[PET-MAD-S 1.6 (machine-learned potential)] Li2Ca4ZnCd (#166): lowest q = 0 optical phonon frequency ν_opt (minus sign if imaginary) = 67.82 1/cm
[GGA-PBE] Al4P3As (#160), shear strain of +4.5% between the [1-100] and [0001] directions: reciprocal of the direction-averaged inverse hole effective mass = 0.336 mₑ, ΔE vs. the undeformed cell = 5.586 meV per atom, τ = 1.872 GPa
[GGA-PBEsol] Au2CuSn3 (#8) (remark: doubtful): density of states within about 0.4 eV of the Fermi energy = 0.375 states/eV per atom
[r²SCAN] In5AlN6 (#115), (001) plane strained biaxially by +1.5%: calculated E_gap = 0.32 eV
[r²SCAN] delta′-LiAl3 (#221): density of states within about 0.2 eV of the Fermi energy = 0.298 states/eV per atom, average vF = 12.24 10⁵ m/s
[LDA] wurtzite indium(III) arsenide (#186): cell parameter a = 4.251 Å, cell parameter along the c axis = 6.990 Å, density = 5.761 g cm⁻³, average nearest-neighbor distance = 2.607 Å [observed: a = 4.274 Å (wurtzite); InAs (cubic, F-43m): density 5.67 g/cm³ (298 K)]
[r²SCAN+rVV10] NbWSe4 (P-6m2), -1.5% uniaxial strain along [1-100]: mean lateral strain ε_lat = 0.330 %
[GGA-PBEsol] C40 tantalum disilicide (#181): bulk modulus B0 = 197 GPa [observed: bulk modulus 192.5 GPa (295 K, resonant ultrasound spectroscopy)]
[PET-MAD-S 1.6 (machine-learned potential)] MgZnO2 (Cm), +2% biaxial strain in the (100) plane: mean atomic volume = 12.0 Å^3/atom
[r²SCAN] Co2GePd2Si5 (#99): mean atomic volume = 13.0 Å^3/atom
[GFN1-xTB (tight binding)] W6Mo (#148), (0001) plane strained biaxially by +4.5%: mean atomic volume = 18.4 Å^3/atom
[GGA-PBE] chalcopyrite zinc tin phosphide: bulk modulus B0 = 65 GPa [observed: bulk modulus 69.4 GPa (chalcopyrite, 298 K)]
[r²SCAN] Cd3HgTe4 (#6), uniaxial ε_[010] = +3%, ε⊥ = 0: calculated lowest direct bandgap = 0.487 eV [observed: Cd0.75Hg0.25Te (alloy, F-43m): optical gap 1.15 eV (film, electrodeposited as x = 0.72, annealed at 300 C with Hg loss, optical absorption)]
[PBE+D3(BJ)] CuBi2AlSe5 (P3m1): calculated E_gap = 0.00 eV
[Tersoff (force field)] alpha-cristobalite silicon dioxide (#92), (100) plane strained biaxially by +1%: ΔE vs. the undeformed cell = 0.597 meV per atom, mean in-plane stress σ∥ (positive = tensile) = 0.699 GPa
[GGA-PBEsol] CdNiCl4, sheet: cell parameter a = 3.584 Å, b = 6.365 Å, average nearest-neighbor distance = 2.421 Å, thickness d from the bottommost to the topmost atom = 2.796 Å